Calculated properties

With PBEsol+SOC, we obtain for the Hf-Fe-Pt compound HfFe₄Pt (F4̄3m) (spins up-up-down-down) a net magnetic moment μ of 0.0 μB per atom.

Calculations on yttrium indium titanium oxide (YInTi₂O₇) (Imma) with PET-OMat-S (machine-learned potential) (remark: without LO-TO splitting) yield a maximum zone-center phonon frequency (no LO-TO splitting) of 774 cm^-1.

Calculations on Ni7SnAl4 (P-3m1) with GGA-PBEsol yield an average volume per atom of 12 Å³ per atom.

Calculations on ferrocene (C₁₀H₁₀Fe) (P2₁/c) (at 4 GPa) with rVV10 yield a calculated minimum direct energy gap of 2.589 eV.

With r²SCAN, we obtain for BiSc₃SeO₅ (P2₁/m) (remark: doubtful) a CBM effective mass of 1.06 m0.

Calculations on Pt4Au3Sn (I4/mmm) with HSE yield an average volume per atom of 17 Å³ per atom.

Calculations on Pt₂Ru₅Si₂Ge₂ (P3m1) (at 10 GPa) with GGA-PBEsol yield a DOS within ~0.4 eV of EF of 0.648 states/eV per atom.

With r²SCAN, we obtain for ZnCd₅Se₄Te₂ (P3m1) an average volume per atom of 30 Å³ per atom.

With GGA-PBEsol, we obtain for PtPdSi2 (P4/mmm) an average volume per atom of 14 Å³ per atom.

Calculations on K4Ta3NbO12 (Im-3m) (-2% biaxial strain in the (111) plane) with GGA-PBEsol yield a calculated minimum direct energy gap of 1.952 eV.

Calculations on epsilon-niobium nitride with r2SCAN-L yield an average volume per atom of 11 Å³ per atom. Measurements on NbN (Fm-3m) find a volume of 10.47 Å³/atom (diffraction).

Calculations on tantalum iron phosphide (Ta₄FeP) (P4/mcc) (+2.4% biaxial strain in the (001) plane) with SevenNet-l3i5 (machine-learned potential) yield an average volume per atom of 16 Å³ per atom.

With LAK, we obtain for VRuFeIn (F-43m) (remark: doubtful: a missing or small moment may come from starting with too little spin, or none) a heat of formation of 0.1 eV atom⁻¹.

Calculations on Ga₄PBi₃ (P4̄3m) (on the lattice of Ga4AsBi3) with GGA-PBEsol yield a reflectance at 589 nm of 42.65 %, an index of refraction at 589 nm of 3.793, an optical constant k at λ = 589 nm of 1.866, an index of refraction at 193 nm of 0.783 and an optical constant k at λ = 193 nm of 2.080.

With MACE-MPA-0 (machine-learned potential), we obtain for Ni₆Sc₄SiGe (P3̄m1) (-0.8% uniaxial strain along [11-20]) an average volume per atom of 14 Å³ per atom.

With GW (G0W0@r2SCAN), we obtain for PbN₃Br (P2₁/m) (on the lattice of PbN3Cl) a calculated minimum direct energy gap of 4.418 eV and a median optical excitation energy of 6.927 eV.